Calculated properties

r2SCAN predicts that BaZnPtTe3 in P21/m has a calculated minimum direct energy gap of 0.43 eV.
HSE06 predicts that KLiNb2O4 in P-3m1 has a calculated minimum direct energy gap of 2.34 eV and a calculated band gap including spin-orbit coupling of 2.28 eV.
r2SCAN+rVV10 gives PtSnO3(CO3) in P1 a calculated minimum direct energy gap of 0.59 eV.
HSE06 predicts that Ag4CdFe2SnO8 in P1 has a calculated minimum direct energy gap of 1.43 eV.
r2SCAN gives Ba3ScInSb4 in Cc a calculated minimum direct energy gap of 1.22 eV.
r2SCAN+rVV10 predicts that Mn(SH)Br in P3m1 has a calculated minimum direct energy gap of 2.57 eV.
r2SCAN gives Si6B7P7H36 in P2 a calculated minimum direct energy gap of 4.96 eV.
When SrO (NaCl type, Fm-3m) is measured, the smallest direct gap is 5.79 eV (single crystal, 2 K, direct gap at X point). HSE06 predicts that strontium monoxide in P63/mmc has a calculated minimum direct energy gap of 4.53 eV.
Measurements on In2Ge2O7 (C2/m) find a band gap of 4.43 eV. HSE06 gives pyrochlore indium digermanate a calculated minimum direct energy gap of 3.12 eV.
Experiment gives InGaS3 (P61) a band gap of 2.73 eV (imaging spectroscopic ellipsometry). HSE06 predicts that InGaS3 in Pnnm has a calculated minimum direct energy gap of 2.85 eV.
HSE06 predicts that NaBiCuTaO6 in R3 has a calculated minimum direct energy gap of 2.07 eV, a density of 7.94 g/cc and an energy relative to competing phases of 174 meV/atom.
HSE06 predicts that Al2Sb3F15 in R3 has a calculated minimum direct energy gap of 6.40 eV and a calculated band gap including spin-orbit coupling of 6.34 eV.
r2SCAN gives Ba2Al2Te5 in Cmc21 a calculated minimum direct energy gap of 1.37 eV.
r2SCAN predicts that Ge3WN6 in P21 has a calculated minimum direct energy gap of 2.36 eV.
HSE06 gives BeB9O13(OH)3 in P1 a calculated minimum direct energy gap of 9.72 eV.
HSE06 predicts that Na2ZnOF2 in Cmc21 has a calculated minimum direct energy gap of 4.26 eV.
r2SCAN0 predicts that lithium aluminum hexafluoride in P-3c1 has a calculated minimum direct energy gap of 12.18 eV, a density of 2.91 g/cc and an energy relative to competing phases of -19 meV/atom.
HSE06 predicts that InAlSi2S6 in P1 has a calculated minimum direct energy gap of 3.93 eV.
HSE06 predicts that Ba4Mo2TcO12 in R-3m has a calculated minimum direct energy gap of 2.31 eV, a density of 6.54 g/cc and an energy relative to competing phases of 45 meV/atom.
r2SCAN gives Si3BN5 in P-3 a calculated minimum direct energy gap of 4.59 eV.
r2SCAN+rVV10 predicts that magnesium monosulfide in P63/mmc has a calculated minimum direct energy gap of 3.60 eV.
HSE06 gives AcAgAlNbO6 in R3 a calculated minimum direct energy gap of 4.07 eV.
In the lab, FeVO4 (P-1) shows an optical gap of 2.1 eV. r2SCAN+U gives FeVO4 in Cmcm a calculated minimum direct energy gap of 2.42 eV.
r2SCAN gives GeSi2O2 in P2221 (spin polarization neglected) a calculated minimum direct energy gap of 0.65 eV.
r2SCAN gives LaRuSiO5 in P-1 a calculated minimum direct energy gap of 0.49 eV.
r2SCAN+rVV10 predicts that IrWSe5 in P-3 has a calculated minimum direct energy gap of 0.35 eV.
r2SCAN+rVV10 gives LaYSiS5 in Pmc21 a calculated minimum direct energy gap of 0.26 eV.
HSE06 predicts that calcium orthosilicate in C2/c has a calculated minimum direct energy gap of 6.16 eV.
r2SCAN gives La3O4 in C2/m a calculated minimum direct energy gap of 0.19 eV.
HSE06 predicts that BaPrZnSbO6 in Pc (remark: 4f levels left out) has a calculated minimum direct energy gap of 4.01 eV and a calculated band gap including spin-orbit coupling of 4.00 eV.
r2SCANh predicts that sodium wolframate in Fd-3m has a calculated minimum direct energy gap of 6.67 eV, a calculated band gap including spin-orbit coupling of 6.65 eV, a density of 5.23 g/cc and an energy relative to competing phases of -78 meV/atom.
r2SCAN+rVV10 predicts that Y2Te2S in C2/m has a calculated minimum direct energy gap of 1.64 eV.